Calculated properties

According to DD-r²SCANH, Mo substituting for Sr (12-fold site) in Ruddlesden–Popper Sr3Ti2O7 in I4/mmm (8.33% Mo) has a calculated largest energy gap near the Fermi level of 2.037 eV, a calculated highest occupied to lowest unoccupied eigenvalue gap of 1.772 eV, a total magnetization of the cell of 4 μB and a maximum site-projected spin moment of 2.825 μB. Measurements on undoped Sr3Ti2O7 (I4/mmm) find a band gap of 3.14 eV (powder, UV-visible diffuse reflectance).

According to HSE12s+SOC, the (11-20) face of rhombohedral Al4InN2P3 in R3m (3.6 Å film) has an ionization potential (IP) of 6.11 eV.

At the HSE06 level, monoclinic ordered Mg0.5Hg0.5S in Cm shows a shortest interatomic distance of 2.448 angstrom.

At the PBEsol level, a Pd substitutional on Ir (PdIr) (6-fold site) in monoclinic Ir3Ni5Si8 in Cm (1 in 6) shows a ΔE_sub of 0.45 eV.

According to PET-OMat-S (machine-learned potential), Sc4ZrRh5 in P4/mmm has a G_Hill of 54.13 GPa, a Young's modulus (Voigt–Reuss–Hill average) of 143.5 GPa, an elastic stiffness constant C11 of 209.6 GPa, an elastic stiffness constant C12 of 93.28 GPa, an elastic stiffness constant C13 of 103.6 GPa and an elastic stiffness constant C33 of 213.5 GPa.

At the PBEsol level, tetragonal Ir8Pt in I4/mmm shows a density of states within about 0.4 eV of the Fermi energy of 1.002 states/eV per atom.

According to PET-OMat-S (machine-learned potential), V substituting for W (next to 4 Ti and 10 W) in Ti2W7 in P-3m1 (1 in 28) has a ΔE_sub of 0.19 eV.

At the r²SCAN+D3(BJ) level, a 2D sheet of trigonal AsGaSiTe in P3m1 (1 layer) shows an energy of cleavage of 0.28 J/m2.